rock-salt AgBr in Fm-3m by r2SCANh -> shear modulus (isotropic average) 10.3 GPa, isotropic modulus of elasticity E 28.8 GPa, effective isotropic Poisson ratio 0.392, c11 65.1 GPa, c12 34.3 GPa, c13 34.3 GPa [experiment: shear modulus = 9 GPa (rocksalt), Young's modulus = 25.3 GPa, Poisson's ratio = 0.398 (rock salt, 298 K, Hill average of single-crystal constants, ultrasonic pulse), C11 = 56.3 GPa (cubic, single crystal, 298 K), C12 = 32.7 GPa (NaCl type, single crystal, 300 K, adiabatic)]
perovskite calcium stannate by r2SCAN -> shear modulus (isotropic average) 88.8 GPa, effective isotropic Poisson ratio 0.275, c11 311 GPa, c12 109 GPa, c33 257 GPa, c44 80.5 GPa [experiment: shear modulus = 89.3 GPa (powder, ultrasonic interferometry)]
rutile nickel fluoride in #136 by r2SCAN+U -> shear modulus (isotropic average) 43.1 GPa, isotropic modulus of elasticity E 116 GPa, effective isotropic Poisson ratio 0.345, c11 146 GPa, c12 119 GPa, c13 96.0 GPa [experiment: shear modulus = 45.9 GPa, Poisson's ratio = 0.331 (rutile, 300 K, Hill average from single-crystal elastic constants, ultrasonic pulse), C11 = 145 GPa (300 K, ultrasonic pulse superposition), C12 = 110.4 GPa (300 K, ultrasonic pulse superposition), C13 = 90.9 GPa (300 K, ultrasonic pulse superposition)]
rock-salt RbF in Fm-3m by HSE06 -> shear modulus (isotropic average) 13.9 GPa, isotropic modulus of elasticity E 35.5 GPa, effective isotropic Poisson ratio 0.279, c11 53.5 GPa, c12 13.4 GPa, c13 13.4 GPa [experiment: shear modulus = 12.84 GPa (NaCl structure, polycrystal, 298 K, Voigt-Reuss-Hill average of single-crystal constants, from single-crystal elastic constants), Young's modulus = 33.35 GPa (NaCl structure, polycrystal, 298 K, Voigt-Reuss-Hill average of single-crystal constants, from single-crystal elastic constants), Poisson's ratio = 0.276 (298.15 K), C11 = 55.25 GPa (NaCl structure, single crystal, 298 K, adiabatic, ultrasonic), C12 = 12.5 GPa (rock salt, single crystal)]
L12 NbRh3 by r2SCAN+D3 -> shear modulus (isotropic average) 166 GPa, isotropic modulus of elasticity E 416 GPa, effective isotropic Poisson ratio 0.256, c11 448 GPa, c12 203 GPa, c13 203 GPa
rock-salt silver chloride in #225 by LDA -> shear modulus (isotropic average) 8.86 GPa, isotropic modulus of elasticity E 25.5 GPa, effective isotropic Poisson ratio 0.439, c11 97.8 GPa, c12 55.4 GPa, c13 55.4 GPa [experiment: shear modulus = 8.1 GPa (rock salt, 300 K, Hill average of single-crystal constants, ultrasonic pulse), Young's modulus = 19.99 GPa (single crystal), Poisson's ratio = 0.41 (cerargyrite), C11 = 60.1 GPa (single crystal, 293 K, ultrasonic), C12 = 39.08 GPa (single crystal, 20 K, ultrasonic)]
orthorhombic yttrium barium copper oxide by LDA -> shear modulus (isotropic average) 69.2 GPa, isotropic modulus of elasticity E 180 GPa, effective isotropic Poisson ratio 0.298, c11 258 GPa, c12 146 GPa, c13 87.1 GPa [experiment: shear modulus = 63.09 GPa (powder, 0 K, ultrasonic pulse-echo), Young's modulus = 157.9 GPa (powder, 0 K, ultrasonic pulse-echo), Poisson's ratio = 0.163 (4.2% porosity, nominal oxygen content)]
spinel manganese ferrite in #227 by HSE06+D3 (remark: D3 may have made this false) -> shear modulus (isotropic average) 66.5 GPa, isotropic modulus of elasticity E 178 GPa, effective isotropic Poisson ratio 0.337, c11 239 GPa, c12 153 GPa, c13 153 GPa
spessartine garnet Mn3Al2Si3O12 by BLYP -> shear modulus (isotropic average) 77.4 GPa, isotropic modulus of elasticity E 198 GPa, effective isotropic Poisson ratio 0.280, c11 256 GPa, c12 97.0 GPa, c13 97.0 GPa [experiment: shear modulus = 93.35 GPa (garnet, 298 K, Hill average from single-crystal constants, resonance), Poisson's ratio = 0.274 (garnet, single crystal, 298 K, Hill average of single-crystal constants, resonance), C11 = 309.5 GPa (spessartite, garnet, single crystal, 298 K, 95 mol% spessartite), C12 = 113.5 GPa (spessartite, garnet, single crystal, 298 K, 95 mol% spessartite)]
chalcopyrite cadmium germanium arsenide by OFR2 -> shear modulus (isotropic average) 30.0 GPa, isotropic modulus of elasticity E 77.6 GPa, effective isotropic Poisson ratio 0.296, c11 93.2 GPa, c12 49.7 GPa, c13 50.8 GPa [experiment: shear modulus = 29.5 GPa, Young's modulus = 76 GPa, Poisson's ratio = 0.315, C11 = 98 GPa (single crystal), C12 = 59.6 GPa (tetragonal, single crystal, 298 K), C13 = 59.6 GPa (single crystal)]
Zr2InC MAX phase by LDA -> shear modulus (isotropic average) 91.0 GPa, isotropic modulus of elasticity E 223 GPa, effective isotropic Poisson ratio 0.228, c11 277 GPa, c12 73.3 GPa, c13 72.1 GPa
karrooite (MgTi2O5) in Cmcm by LAK -> shear modulus (isotropic average) 79.7 GPa, isotropic modulus of elasticity E 208 GPa, effective isotropic Poisson ratio 0.304, c11 328 GPa, c12 156 GPa, c13 113 GPa [experiment: Young's modulus = 241 GPa (polycrystal)]
NaCl-type lanthanum monosulfide by PBE+D3 -> shear modulus (isotropic average) 41.5 GPa, isotropic modulus of elasticity E 108 GPa, effective isotropic Poisson ratio 0.295, c11 217 GPa, c12 22.6 GPa, c13 22.6 GPa
cubic cobalt(II,III) oxide by vdW-DF2 -> shear modulus (isotropic average) 81.2 GPa, isotropic modulus of elasticity E 212 GPa, effective isotropic Poisson ratio 0.304, c11 266 GPa, c12 136 GPa, c13 136 GPa [experiment: shear modulus = 83.7 GPa (polycrystal, 295 K, resonant ultrasound spectroscopy), Young's modulus = 219 GPa (polycrystal, 295 K, resonant ultrasound spectroscopy), Poisson's ratio = 0.308 (polycrystal, 295 K, resonant ultrasound spectroscopy)]
γ-tin nitride by vdW-DF-cx -> shear modulus (isotropic average) 96.5 GPa, isotropic modulus of elasticity E 244 GPa, effective isotropic Poisson ratio 0.266, c11 258 GPa, c12 132 GPa, c13 132 GPa [experiment: shear modulus = 64 GPa (γ, spinel, nanoindentation)]
A15 V3Ge by PBE -> shear modulus (isotropic average) 48.1 GPa, isotropic modulus of elasticity E 133 GPa, effective isotropic Poisson ratio 0.380, c11 246 GPa, c12 154 GPa, c13 154 GPa [experiment: C11 = 296.6 GPa (single crystal, 300 K, ultrasonic pulse technique), C12 = 108.2 GPa (A15, single crystal, 298 K)]